DFT results

CoNiTe2 (R-3m, No. 166)
functional: vdW-DF
E_f: 0.26 eV per atom

CoPtTe2 (P-3m1, No. 164)
functional: r2SCAN
calculated band gap: 0.00 eV

W2RuFe3 (Ama2, No. 40), -1% isotropic strain within the (010) plane
functional: PBEsol
density of states N(E) averaged over approximately EF ± 0.4 eV: 1.164 states/eV per atom
spin polarization near EF: 5.98 %
largest local spin magnetic moment μ_spin: 1.185 Bohr magnetons
energy difference ΔE with respect to the unstrained lattice: 4.511 meV/atom
average in-plane stress (tensile positive): -5.562 GPa

GaBPAs (P3m1, No. 156), -2.4% biaxial (0001) strain at constant perpendicular cell length
functional: LDA
density of states N(E) averaged over approximately EF ± 0.2 eV: 0.182 states/eV per atom
average Fermi velocity: 4.235 10⁵ m/s
energy difference ΔE with respect to the unstrained lattice: 15.10 meV/atom
average in-plane stress (tensile positive): -6.054 GPa

ordered Zr0.5Ti0.5Si (Cmmm, No. 65)
functional: PBE
E_f: -0.51 eV per atom

cubic HfO2
functional: PBE
ρ: 10.67 g cm⁻³
nearest-neighbor distance averaged over all atoms: 2.199 angstrom
a-axis lattice constant: 5.079 angstrom
mean Hf-site bond distance (CN = 8): 2.199 angstrom
observed: density 10.3 g/cm³ (fluorite, high-temperature phase), a = 5.125 Å (cubic)

In3Ag5 (Pm, No. 6)
functional: PBE
atomic volume: 20.4 A^3/atom

D023 HfAl3
functional: r2SCAN
ρ: 6.401 g cm⁻³
nearest-neighbor distance averaged over all atoms: 2.810 angstrom
a-axis lattice constant: 3.973 angstrom
length of lattice vector c: 17.05 angstrom
mean Hf-site bond distance (CN = 12): 2.880 angstrom
observed: density 6.31 g/cm³ (X-ray), a = 3.98 Å (ZrAl3 type (DO23), slightly Al-rich)

PtCu2Al3 (P4/mmm, No. 123), +3.38% [001]/[100] shear strain
functional: EAM (force field)
energy difference ΔE with respect to the unstrained lattice: 2.261 meV/atom
shear stress σs: 1.442 GPa

LaAu (Cmcm, No. 63)
functional: PBEsol
E_f: -0.79 eV per atom

AuZn2Sn2 (Ccc2, No. 37), uniaxial strain ∥ [010]: +0.75%
functional: PBE
atomic volume: 22.1 A^3/atom

W3Mo (Pm-3m)
functional: EAM (force field)
atomic volume: 17.4 A^3/atom

vacancy-ordered double perovskite Cs2WCl6
functional: r2SCAN
E_f: -1.60 eV per atom
observed: formation enthalpy -1446 kJ/mol (298 K, combustion calorimetry)

ordered Ta0.5Nb0.5P (Imm2, No. 44), +3% biaxial (100) strain at constant perpendicular cell length
functional: PBE
energy difference ΔE with respect to the unstrained lattice: 36.39 meV/atom
average in-plane stress (tensile positive): 11.37 GPa

Y2CoMnO6 (P-6m2, No. 187)
functional: MACE-MPA-0 (machine-learned potential)
elastic stiffness constant C44: 88.95 GPa

hcp Al (P63/mmc)
functional: MEAM (force field)
atomic volume: 16.7 A^3/atom
observed: Al (Fm-3m): volume 16.41 Å³/atom (diffraction)